Simulation summary

compound  space group  system  method  volume [Å³ per atom]  measured
Ruddlesden-Popper Ba$_{2}$O$_{4}$Zr  -  +3% strain applied along the [110] axis  DFT (PBE)  17.5  unstrained Ba2O4Zr (I4/mmm): volume 17.16 Å³/atom (diffraction)
alpha-CsI$_{3}$Pb  #221  -  vdW-DF2  54.7  CsI3Pb (Pnma): volume 44.39 Å³/atom (293 K, diffraction)
AlAsGa$_{2}$In$_{3}$N$_{5}$  #156  -  DFT (PBEsol)  15.0  -
C$_{2}$SiV  #156  -  DFT (PBEsol)  10.9  -
HfNbO4  #115  pressure: 15 GPa  SevenNet-0 (machine-learned potential)  10.4  -
Ge$_{4}$NbZr  #22  -  r2SCAN meta-GGA  17.1  -
O$_{5}$TaV  #107  -  DFT (PBEsol)  17.0  O5TaV (Pnma): volume 16.19 Å³/atom (diffraction)
O$_{4}$SiZr  #51  -  PET-OMAD-S (machine-learned potential)  23.0  O4SiZr (I41/amd): volume 10.90 Å³/atom (diffraction)
Ge$_{3}$N$_{8}$Si$_{2}$Sn  #6  +2.4% (001) biaxial strain  SevenNet-l3i5 (machine-learned potential)  13.0  -
Cu2TlSe2  I4/mmm  -2.4% biaxial strain in the (100) plane  DFT (PBEsol)  19.7  -
AgLaNCl  R3m  +3% biaxial strain in the (0001) plane  WC  20.3  -
Cd2Zn3Se4Te  Imm2  -1.5% biaxial strain in the (001) plane  revPBE  28.4  -